Calculated properties

When PbSrAsSbO6 in F-43m is calculated with HSE06 (remark: doubtful: two programs disagree under PBEsol), the calculated band gap E_g is 1.38 eV.
When Mg2Pb2ZnSe5 in Imm2 is calculated with HSE06, the calculated band gap E_g is 1.84 eV.
When AgCu₅Ni₂ in Pmm2 (uniaxially strained by -1% along [100]) is calculated with PBEsol, the average volume per atom is 11.7 Å^3/atom.
We ran r²SCAN on Nb5Ag in Cmmm (+1.6% uniaxial strain along [001]) and found that its density of states within about 0.2 eV of the Fermi energy is 0.912 states/eV per atom, its E_strained − E_unstrained is 2.112 meV per atom and its uniaxial stress σ (positive in tension) is 2.260 GPa.
We ran PET-OMat-S (machine-learned potential) on Ba₂BiPd₄Sn₃ in P4̄m2 and found that its enthalpy of formation is -0.69 eV/atom.
We ran PBEsol on Ni₂Pd₃ in C2/c (alternating spin-up and spin-down (001) planes) and found that its average volume per atom is 13.0 Å^3/atom.
When unstrained Fe3Al (Fm-3m) is measured, the ordered moment is 1.46 μB (for Fe, Fe II site, average). We ran MS-B86bl on D03-ordered triiron aluminide (uniaxially strained by +0.75% along [110]) (remark: doubtful: the cells may differ in a second way, such as a distortion that only some of them made, so their differences needn't come from the stated change) and found that its density of states within about 0.2 eV of the Fermi energy is 0.743 states/eV per atom, its Fermi velocity averaged over the Fermi surface is 3.129 10⁵ m/s, its near-E_F spin polarization is -46.38 %, its largest single-site spin moment (m_max) is 2.418 μB, its E_strained − E_unstrained is -9.881 meV per atom and its uniaxial stress σ (positive in tension) is -8.876 GPa.
When P₃TaV₂ in Immm (at 3 GPa) is calculated with r²SCAN, the calculated band gap E_g is 0.00 eV.
When Ag₂AuGa₄Sr in I4/mmm (+3.6% uniaxial deformation along [001], cell otherwise fixed) is calculated with r²SCAN, the mean nearest-neighbour (NN) spacing is 2.767 angstrom, the min. Sr–1NN distance is 3.418 angstrom and the distance from strontium to the furthest atom in its first coordination sphere is 3.672 angstrom.
We ran SG4 on Ba₃O₇Ti₂ in Imm2 ((010) biaxial strain, ε = -3%) (remark: doubtful) and found that its hole effective mass (harmonic mean over directions) is 0.749 mₑ.
We ran LDA on Si₄TiWZr₂ in Pm ((001) biaxial strain, ε = +2.25%) and found that its density of states within about 0.2 eV of the Fermi energy is 0.614 states/eV per atom.
As measured, CaMn2Sb2 (P-3m1) has an ordered moment of 2.8 μB (trigonal CaAl2Si2-type, for Mn, neutron diffraction). We ran r²SCAN on CaMn₂Sb₂ in P3̄m1 (remark: not the ground state; doubtful: it relaxed to a cell whose proportions differ from the given one's by over 8%) and found that its density of states within about 0.2 eV of the Fermi energy is 0.323 states/eV per atom, its near-E_F spin polarization is -62.06 % and its largest single-site spin moment (m_max) is 4.383 μB.